Calculated properties

CoPdGe2 [Pmc21], 1 + 1 superlattice; r²SCAN; mean distance from Co to its 10 nearest neighbours 2.582 Å
W2IrPt [Pmm2], 1 + 1 superlattice; LAK; density of states within about 0.4 eV of the Fermi level 0.483 states/eV per atom
trigonal VTe₂ [P-3m1, No. 164]; PBEsol+SOC; magnetic moment 0.40 μB/atom
Te₂Se, 2D form, two layers, parallel, Te over Se; rVV10 (remark: doubtful); electron affinity 5.55 eV
InBiTeSe [R3m], 1 + 1 superlattice; r²SCAN; formation energy -0.36 eV/atom
ScCoB2 [Amm2]; PBEsol; density 4.693 g/cm³; mean distance to the nearest neighbour 1.933 Å; lattice constant a 3.138 Å; lattice constant b 4.813 Å; lattice constant c 5.881 Å; mean distance from B to its nearest neighbour 1.653 Å
orthorhombic TbYCuInC [Pmm2, No. 25], 2 + 2 superlattice; HSE06; calculated band gap 0.00 eV
tetragonal ZrTiMn₂Co₂ [P-4m2, No. 115], 2 + 2 superlattice; r²SCAN (remark: doubtful); bulk modulus 113 GPa
orthorhombic Ag₄Si₂TeSSe₄ [Pmc2₁, No. 26], 2 + 2 superlattice; HSE06; density 5.261 g/cm³; mean distance to the nearest neighbour 2.390 Å; lattice constant a 12.41 Å; lattice constant b 7.323 Å; lattice constant c 6.692 Å; mean distance from S to its 4 nearest neighbours 2.481 Å
monoclinic SrSb₂ [P2₁/m, No. 11]; r²SCAN; lattice constant a 4.934 Å; lattice constant b 4.337 Å; lattice constant c 9.344 Å; density 5.628 g/cm³; mean distance to the nearest neighbour 3.092 Å; β of the conventional cell 102.2 ° [experimental value: a = 4.887, b = 4.28, c = 9.177 Å (experimental cell quoted from ICSD entry 52307, on the paper's own axes)]
trigonal TiNbIr₂SiGe [P3m1, No. 156], 1 + 1 superlattice; MS-PBEl (remark: doubtful: the cells may differ in a second way, such as a distortion that only some of them made, so their differences needn't come from the stated change); formation energy -0.75 eV/atom
hexagonal Ti₂CuAl₃ [P-6m2, No. 187]; revTPSS (remark: doubtful: it includes the strain energy of another functional's geometry); formation energy -0.34 eV/atom
cubic Mo₆AlPt [Pm-3, No. 200], 1 + 1 superlattice; PBEsol; density of states within about 0.4 eV of the Fermi level 0.719 states/eV per atom
SrCaGe2O6 [P4/mmm], 1 + 1 superlattice; AM05; electron effective mass 0.17 m_e
BSe, 2D form, two layers, turned 180°, Se over B; N12-SX; calculated smallest direct gap 4.041 eV
Ta3Nb3Zn2 [R-3], 2 + 2 superlattice; PBEsol; formation energy 0.04 eV/atom